DFT results

* cubic strontium titanium oxide (Pm-3m, No. 221): GGA-PBEsol mean high-frequency relative permittivity 6.353, direction-averaged n(0) 2.521, extraordinary minus ordinary refractive index 0.000 [measured: electronic permittivity = 5.2 (perovskite), refractive index = 2.49 (average index, visible); SrTiO3 (phase not stated): size of the birefringence = 0.001 (single crystal, 99% 18O-substituted, ferroelectric, approximate low-temperature maximum, zero field, rotating analyzer)]
* β-cadmium indium selenide (I-4, No. 82): GGA-PBEsol (remark: doubtful) mean high-frequency relative permittivity 8.142, direction-averaged n(0) 2.853
* Sn2GeSi9 (Cm, No. 8): GGA-PBEsol (remark: doubtful) mean high-frequency relative permittivity 14.95, direction-averaged n(0) 3.867
* SiSe2 (silicon(IV) selenide) (P3121, No. 152): GGA-PBEsol mean high-frequency relative permittivity 8.330, direction-averaged n(0) 2.886
* LiI (Fm-3m): GGA-PBE mean high-frequency relative permittivity 4.128, direction-averaged n(0) 2.032, extraordinary minus ordinary refractive index 0.000 [measured: electronic permittivity = 3.8 (tabulated), refractive index = 1.96 (298 K, Eu-activated)]
* cubic SrSnO3 (Pm-3m): GGA-PBE (remark: doubtful) mean high-frequency relative permittivity 4.403
* SnGeSi2O8 (Cmm2, No. 35): GGA-PBEsol mean high-frequency relative permittivity 3.991, direction-averaged n(0) 1.998
* GaAlInScO6 (R3, No. 146): GGA-PBEsol mean high-frequency relative permittivity 4.374, direction-averaged n(0) 2.091, extraordinary minus ordinary refractive index -0.042
* Ca2SiCO6 (R32, No. 155): GGA-PBE mean high-frequency relative permittivity 2.852, direction-averaged n(0) 1.689, extraordinary minus ordinary refractive index -0.133
* cubic perovskite potassium magnesium trifluoride: PBE+D3(BJ) mean high-frequency relative permittivity 2.069, direction-averaged n(0) 1.438, extraordinary minus ordinary refractive index 0.000 [measured: electronic permittivity = 1.85 (single crystal, infrared reflectivity at room temperature), refractive index = 1.404 (at 632.8 nm)]
* Na2TaNbO6 (Fm-3m): GGA-PBEsol mean high-frequency relative permittivity 5.692, direction-averaged n(0) 2.386, extraordinary minus ordinary refractive index 0.000
* SrBa3F4Cl4 (I4mm, No. 107): GGA-PBE mean high-frequency relative permittivity 2.910, direction-averaged n(0) 1.706, extraordinary minus ordinary refractive index -0.013